{"compound": "Co3Mn", "space_group": "P-6m2", "method": "LDA", "net spin moment [μB per atom]": 0.44, "measured": "Co0.75Mn0.25 (alloy, Fm-3m): saturation moment per atom = 0.5 μB (magnetisation)"}
{"compound": "Co2BaGe", "space_group": "P6_3/mmc", "system": "at 1.5 GPa", "method": "HSE06", "remark": "doubtful", "net spin moment [μB per atom]": 0.92}
{"compound": "TiMoTe4", "space_group": "P2/m", "system": "on the lattice of HfTiTe4", "method": "r2SCAN+rVV10", "net spin moment [μB per atom]": 0.36}
{"compound": "Mn3CoFe6Ni6", "space_group": "I4mm", "system": "-1.5% uniaxial strain along [001]", "method": "PBEsol", "net spin moment [μB per atom]": 1.63}
{"compound": "NiSrSb2O6", "space_group": "R3", "system": "on the lattice of SrPdSb2O6", "method": "HSE06", "net spin moment [μB per atom]": 0.20}
{"compound": "SnVTa2Se8", "space_group": "P3m1", "method": "HSE06", "net spin moment [μB per atom]": 0.09}
{"compound": "CuIn4MnSe8", "space_group": "R3m", "method": "PBEsol", "net spin moment [μB per atom]": 0.28}
{"compound": "Mn3FeB3C", "space_group": "Pm", "system": "+0.8% biaxial strain in the (001) plane", "method": "HSE06", "remark": "doubtful: it relaxed to a cell whose proportions differ from the given one's by over 8%", "net spin moment [μB per atom]": 1.51}
{"compound": "UK2Br6", "space_group": "Fm-3m", "method": "PBEsol", "net spin moment [μB per atom]": 0.22}
{"compound": "HoFe3Zn2", "space_group": "P6/mmm", "method": "PBEsol+U", "net spin moment [μB per atom]": 1.53}
{"compound": "Ni5Co4Ru", "space_group": "P3m1", "method": "HISS", "net spin moment [μB per atom]": 1.29}
{"compound": "Nd2O3", "space_group": "P-3m1", "method": "HSE06", "net spin moment [μB per atom]": 1.20}